r²SCAN predicts that BaYPdS3 (Cmcm) has an avg. Bader vol. (Ba) of 25.8 Å³, an avg. Bader vol. (Y) of 14.2 Å³, an avg. Bader vol. (Pd) of 19.0 Å³ and an avg. Bader vol. (S) of 27.4 Å³.
r²SCAN+rVV10 predicts that Rb2PuI2Br4 (C2/m) has a magnetization M of 0.0 μB per atom.
HSE predicts that TlCoFeF6 (P-1) has a size of the largest magnetic moment inside any iron atomic sphere of 4.11 Bohr magnetons, a size of the largest magnetic moment inside any cobalt atomic sphere of 2.64 Bohr magnetons and a size of the largest magnetic moment inside any fluorine atomic sphere of 0.11 Bohr magnetons.
r²SCAN+rVV10 predicts that C30H18CuN2O8Re2S10 (P-1) has a ΔEf of -0.1 eV atom⁻¹.
r²SCAN predicts that NdV2O6(IO3) (Pbcm) has an electron effective mass m* of 5.00 mₑ.
r²SCAN+rVV10 gives CaMg2BiP (P3m1) an E_above_hull of 65 meV per atom, an E_coh of 3.24 eV atom⁻¹, a calculated density of 4.30 g cm⁻³ and an energy of formation including the spin-orbit interaction of -0.844 eV atom⁻¹.
r²SCAN gives V5GaB2 (I4/mcm) an Im ε_inter at ħω = 0.5 eV of 76, an Im ε_inter at ħω = 0.75 eV of 46, an Im ε_inter at ħω = 1 eV of 35, an Im ε_inter at ħω = 1.25 eV of 34, an Im ε_inter at ħω = 1.5 eV of 30 and an Im ε_inter at ħω = 2 eV of 22.
r²SCAN+rVV10 gives TeSe2 (P2) a conduction-band effective mass 19° off the bc-plane normal of 0.14 mₑ, an electron effective mass along [010] of 0.24 mₑ and an electron effective mass in a direction tilted 19 degrees from the c axis of 0.28 mₑ.
r²SCAN predicts that Gd2AgSi3 (Imm2) has a gadolinium 5d density of states at the Fermi energy per eV per gadolinium atom of 0.60, a gadolinium 4f density of states at the Fermi energy per eV per gadolinium atom of 0.047, a silver 4d density of states at the Fermi energy per eV per silver atom of 0.050 and a silicon 3p density of states at the Fermi energy per eV per silicon atom of 0.17.
r²SCAN gives BaCa2Si3O9 (P-1) a Vzz at the Ba nucleus of 15.5 ×10²¹ V/m², an EFG asymmetry parameter η at the Ba site of 0.85, a Ba quadrupolar coupling constant CQ (absolute value) of 88.6 MHz and a highest Ba NQR frequency of 49.3 MHz.
When CsF (Fm-3m) is measured, the C11 is 44.06 GPa (NaCl structure), the C12 is 13.8 GPa (NaCl structure, single crystal, 298 K, adiabatic, ultrasonic) and the C44 is 7.03 GPa (NaCl structure, single crystal, 298 K, adiabatic, ultrasonic). r²SCAN gives rock salt CsF (Fm-3m) an elastic constant C11 of 51.1 GPa, an elastic constant C12 of 13.4 GPa and an elastic constant C44 of 7.2 GPa.
r²SCAN predicts that La3Ru4P4 (Immm) has a mean net atomic charge of La from Bader analysis of 1.53 e, a mean net atomic charge of Ru from Bader analysis of -0.42 e and a mean net atomic charge of P from Bader analysis of -0.72 e.
r²SCAN gives Na2S2O8 (P-1) a hydrostatic pressure coefficient of the energy gap of 9.7 meV/GPa, a calculated dE_g/d ln V of -0.33 eV, a calculated direct band gap deformation potential ∂Eg,dir/∂ln V of -0.31 eV and a bulk modulus of 34.2 GPa.
When EuZn2Sb2 (P-3m1) is measured, the band gap is 0.45 eV (295 K). HSE gives EuZn2Sb2 (P-3m1) a calculated band gap of 0.0 eV.
r²SCAN predicts that Ca2Ag6P5 (I4/mmm) has an Im ε_inter at ħω = 0.5 eV of 12, an Im ε_inter at ħω = 0.75 eV of 8.1, an Im ε_inter at ħω = 1 eV of 11, an Im ε_inter at ħω = 1.25 eV of 14, an Im ε_inter at ħω = 1.5 eV of 12 and an Im ε_inter at ħω = 2 eV of 9.1.
r²SCAN gives YTi2Ga2 (I4/mmm) an incompressibility of 92 GPa.
r²SCAN+U+rVV10 gives MoAs2O7 (P21/c) an elastic constant C44 of 22.7 GPa, an elastic constant C55 of 24.2 GPa, an elastic constant C66 of 16.1 GPa, an elastic constant C15 of -1.0 GPa, an elastic constant C25 of -0.3 GPa and an elastic constant C35 of 18.3 GPa.
r²SCAN+rVV10 predicts that La2SnI2 (P-3m1) has an electron effective mass in the ab plane of 0.28 mₑ and a me* along c of 0.87 mₑ.
r²SCAN gives Sr2Pd (Pnma) (remark: metallic, and in good metals electrons carry most of the heat) a ratio of bulk modulus to shear modulus of 3.14, a longitudinal acoustic velocity of 2.98 km s⁻¹, a speed of sound (transverse waves) of 1.41 km s⁻¹, a Debye-averaged speed of sound of 1.58 km s⁻¹, a ΘD of 148 K and a lower limit of lattice thermal conductivity of 0.32 W/mK.
r²SCAN+rVV10 shifted to the HSE06 gap predicts that Tl2PbI4 (C2/m) has a refractive index extrapolated to infinite wavelength of 2.50, an ε∞ of 6.25, an index of refraction n for 589 nm light of 2.74, an optical birefringence (λ → ∞) of 0.088, a birefringence (λ = 589 nm) of 0.114 and a lowest photon energy with direct absorption coefficient α_dir ≥ 1 μm⁻¹ of 2.77 eV.
r²SCAN predicts that LaNiPdSi2 (I-4m2) has a modulus of rigidity of 60.9 GPa, a modulus of elasticity of 158 GPa, a Poisson's coefficient ν of 0.29, a calculated density of 6.90 g cm⁻³, a bulk modulus of 127 GPa and an elastic anisotropy index Aᵁ of 0.21.
r²SCAN+U gives cuprosklodowskite (CuU2Si2O10(OH)2·6H2O) a net magnetization of 0.030 T.
r²SCAN predicts that Pd3Cu4Ag (I4/mmm) has a reflectance at a wavelength of 450 nm of 55 %, a reflectance at a wavelength of 550 nm of 61 %, a reflectance at a wavelength of 633 nm of 65 % and a reflectance at a wavelength of 650 nm of 65 %.
r²SCAN predicts that EuGd(PO4)2 (I-4m2) has a magnetization M of 1.1 μB per atom.
r²SCAN+rVV10 predicts that MoTe3 (P21/c) has an electron effective mass along [010] of 0.71 mₑ, an electron effective mass me* at 13° from the (001) normal of 0.79 mₑ and an electron effective mass me* at 13° from a of 2.5 mₑ.
r²SCAN predicts that AcAgOS (P4/nmm) has a ΔEf of -2.2 eV atom⁻¹.
r²SCAN predicts that Sr2Pd4ZnSb3 (P-4m2) has a mean atomic volume of 22 Å³ per atom.
r²SCAN predicts that Ca3Mg2Ag6 (Im-3m) has an Im ε_inter at ħω = 3 eV of 2.9 and an Im ε_inter at ħω = 5 eV of 3.5.
r²SCAN predicts that Hf2TiGa2 (P4/mbm) has a smallest gallium–gallium separation d_min of 2.48 angstrom, a dNN(Hf–Ga) of 2.71 angstrom and a dNN(Ti–Ga) of 2.77 angstrom.
r²SCAN+rVV10 predicts that MnS5F (P1) has a calculated band gap of 0.0 eV.
r²SCAN predicts that Sr2Cu2ZnO2S2 (I4/mmm) has a Vzz at the O nucleus of 5.68 ×10²¹ V/m², an EFG asymmetry parameter η at the O site of 0.76, an O quadrupolar coupling constant CQ (absolute value) of 3.51 MHz, a highest O NQR frequency of 0.968 MHz, a Vzz at the S nucleus of 0.45 ×10²¹ V/m² and an EFG asymmetry parameter η at the S site of 0.00.
r²SCAN predicts that La2ScPd3Ge4 (P-4m2) has a Fermi-level density of states of 0.39 per eV per atom.